Calculated properties

Sr2LaTaO6 (space group R-3) (on the lattice of Ca2LaTaO6) was studied in PBEsol, where its theoretical smallest direct gap equals 4.114 eV.
La2AsPO8 (space group I-4) (+2% uniaxial strain along [100]) was studied in MGGAC, where its theoretical smallest direct gap equals 5.405 eV.
Measurements on unstrained MnO2 (rutile, P42/mnm) find an ordered moment of 2.34 μB (for Mn, neutron scattering). Measurements on unstrained MnO2 (β, P42/mnm) find a band gap of 0.26 eV. beta-MnO2 (space group P42/mnm) (+0.75% biaxial strain in the (001) plane) was studied in HISS, where its theoretical smallest direct gap equals 2.444 eV and its largest spin moment on one atom equals 2.576 μB.
Within PBE0, Ga3Al4BN8 (space group P3m1) is found to have a theoretical smallest direct gap of 4.874 eV.
Experimentally, unstrained Ta2O5 (Amm2) has a band gap of 4.0 eV (powder, diffuse reflectance). Within HSE06, tantalum(V) oxide (Ta2O5) (space group Pmmn) (-0.5% uniaxial strain along [100]) is found to have a theoretical smallest direct gap of 4.142 eV.
Within HSE06, Cd6S5Te (space group R3) is found to have a theoretical smallest direct gap of 1.897 eV and a hole mass (harmonic mean over directions) of 0.405 m_e.
Sn2SiSSe5 (space group P3m1) was studied in HSE06, where its theoretical smallest direct gap equals 1.379 eV.
C9Fe3O9Te2 (space group P-1) was studied in r2SCAN+rVV10, where its theoretical smallest direct gap equals 2.048 eV.
Within SCAN0, MgGe2I6 (space group C2/m) is found to have a theoretical smallest direct gap of 3.741 eV.
C10H15N3O8 (space group P1) was studied in RS-DDH, where its theoretical smallest direct gap equals 7.820 eV.
Within r2SCAN0, SnAs4Se7 (space group P-3m1) is found to have a theoretical smallest direct gap of 1.144 eV.
Within HSE06, CdAuF5 (space group P-1) (-1.5% biaxial strain in the (001) plane) is found to have a theoretical smallest direct gap of 4.566 eV and a hole mass (harmonic mean over directions) of 1.995 m_e.
ordered Ga0.625Al0.375As (space group Cm) (at 4 GPa) was studied in optB86b-vdW, where its theoretical smallest direct gap equals 1.020 eV.
C18H12N4 (space group P-1) (at 1.5 GPa) was studied in r2SCAN+D3(BJ), where its theoretical smallest direct gap equals 1.481 eV.
As measured, ZnTe (P63mc) has a band gap of 2.3 eV (nanostructure, micro-photoluminescence of single nanowires at room temperature). Within rMGGAC, hexagonal zinc telluride (space group P6_3mc) (-1% uniaxial strain along [11-20]) is found to have a theoretical smallest direct gap of 2.559 eV.
Experiment gives SnS0.75Se0.25 (alloy, orthorhombic, Pnma) a smallest direct gap of 1.2 eV (film, UV-Vis transmission). ordered SnS0.75Se0.25 (space group Amm2) (on the lattice of Pb4S3Se) was studied in rev-vdW-DF2, where its theoretical smallest direct gap equals 0.721 eV.